compound	space group	system	experiment	method	remark	result
rhombohedral AlInNSb	R3m, #160	using the InGaNSb cell parameters	-	revPBE+D3	doubtful	average Fermi velocity 4.416 10⁵ m/s
monoclinic GeSi₄Sn	Cm, #8	uniaxially strained by +2.4% along [100]	-	r2SCAN	doubtful: the gap is so narrow that the bands may be crossed or inverted	calculated minimum direct band gap 0.209 eV
CuO	P42/mmc	+1.5% uniaxial strain along [001], other dimensions held	-	PBE	-	⟨d_NN⟩ 1.973 Å; minimum distance from Cu to its nearest neighbors 1.973 Å; largest Cu–ligand distance in the first coordination shell 1.973 Å
cubic AlGaO₃	Pm3̄m, #221	-	-	PBEsol	-	B_0 184 GPa
Cl₆CrV	-	ultrathin sheet, uniaxially strained in-plane by +1%, normal to a shortest lattice vector, remaining dimensions unchanged	-	PBE	doubtful: a control may not isolate what it is meant to, or may not be quite as described	CBM depth below vacuum 5.90 eV
BiGeSbTe₄	-	ultrathin sheet	-	r2SCAN	doubtful	CBM depth below vacuum 4.18 eV
Mn2CuAl	Pmmm	-	-	PBEsol	-	calculated bandgap energy 0.00 eV
monoclinic Ge₅Sn	P2/m, #10	+1.2% isotropic strain within the (001) plane	-	GFN1-xTB (tight binding)	-	cell volume per atom 25.8 Å^3/atom
rhombohedral As₂MgPt	R3m, #160	-	-	PET-OMat-S (machine-learned potential)	-	stiffness matrix element C11 67.81 GPa; stiffness matrix element C12 88.44 GPa; stiffness matrix element C13 49.80 GPa; stiffness matrix element C33 56.09 GPa; stiffness matrix element C44 -12.08 GPa
tetragonal ordered SrHf₀.₅Ti₀.₅O₃	P4/mmm, #123	-	-	PBE	-	enthalpy of formation -3.36 eV/atom
monoclinic GeSi₅	C2/m, #12	-	-	PBEsol	-	length of lattice vector a 14.37 Å; b lattice parameter 3.855 Å; lattice parameter c 9.216 Å; D_calc 2.885 g/cm3; ⟨d_NN⟩ 2.356 Å; conventional unit-cell parameter β 106.0 °
tetragonal BaO₂PbS	P4/mmm, #123	at 10 GPa	-	LDA	-	DOS at the Fermi level 0.228 states/eV per atom
LiAlSi2N4	I-4	-	-	PBE+D3(BJ)	-	CBM effective mass 0.41 m_0
Ruddlesden–Popper O₇Sr₃Ti₂	I4/mmm, #139	uniaxially strained by -2.4% along [110]	unstrained O7Sr3Ti2 (I4/mmm): a = 3.898, c = 20.341 Å (powder, 300 K, X-ray diffraction)	PBE	-	length of lattice vector a 3.901 Å; lattice parameter c 20.64 Å; D_calc 4.976 g/cm3; ⟨d_NN⟩ 2.119 Å; minimum distance from Sr to its nearest neighbors 2.511 Å; largest Sr–ligand distance in the first coordination shell 2.805 Å
rhombohedral ordered LiTa₀.₅Nb₀.₅O₃	R3, #146	at 4 GPa	-	PBEsol	doubtful	CBM effective mass 1.38 m_0
rhombohedral AlGaInS₆Sc	R3, #146	-	-	PBE	-	CBM effective mass 0.40 m_0
hexagonal NaPSn	P6₃mc, #186	-	-	r2SCAN	-	cell volume per atom 25.6 Å^3/atom
KSnSb	P63mc	-	-	PBEsol	-	stiffness matrix element C33 31.61 GPa; stiffness matrix element C44 13.54 GPa; Poisson's ratio from the Hill-averaged bulk and shear moduli 0.257; longitudinal wave speed c_L in a polycrystal 3.080 km s⁻¹; aggregate shear-wave velocity V_S 1.762 km s⁻¹; Debye temperature from elastic constants 176.8 K
orthorhombic ordered Hf₀.₅Ti₀.₅O₂	Pmn2₁, #31	at 20 GPa	-	PBE	-	cell volume per atom 10.7 Å^3/atom
rock-salt ZrN	Fm-3m	at 10 GPa	ZrN (Fm-3m) at ambient pressure: density 7.32 g/cm³ (theoretical density); ZrN (NaCl type, Fm-3m) at ambient pressure: a = 4.58 Å	PBE	-	length of lattice vector a 4.528 Å; D_calc 7.528 g/cm3; ⟨d_NN⟩ 2.264 Å; average Zr-site bond length (6 nearest neighbors) 2.264 Å
orthorhombic AuInNiZr₂	Cmmm, #65	-	-	AM05	doubtful: it includes the strain energy of another functional's geometry	enthalpy of formation -0.56 eV/atom
tetragonal ordered In₀.₂₅Ga₀.₂₅Al₀.₅N	I4̄2m, #121	under +4.5% shear between [100] and [001]	-	HSE06@PBE	-	calculated bandgap energy 2.87 eV
orthorhombic AsNbO₁₀Ta₂	Amm2, #38	+3% isotropic strain within the (001) plane	-	PBE	-	cell volume per atom 17.0 Å^3/atom
orthorhombic ordered InTe₀.₂₅Se₀.₅S₀.₂₅	Fmm2, #42	-3% (001) biaxial strain, out-of-plane dimension fixed	-	r2SCAN	-	strain energy 12.95 meV/atom; avg. in-plane stress (+ = tension) -2.516 GPa